With Stillinger-Weber (force field), we obtain for wurtzite GaN (P63mc) (+2% biaxial strain in the (0001) plane, other dimensions held) (remark: without LO-TO splitting) a highest zone-center phonon of 837 cm-1. As measured, unstrained GaN (P63mc) has a highest zone-centre phonon of 692 cm⁻¹ (300 K, inelastic x-ray scattering).
Calculations on SiO2 (P6222, hexagonal) with DFT (PBE) (remark: doubtful) yield a hole mass (harmonic mean over directions) of 2.696 m_e.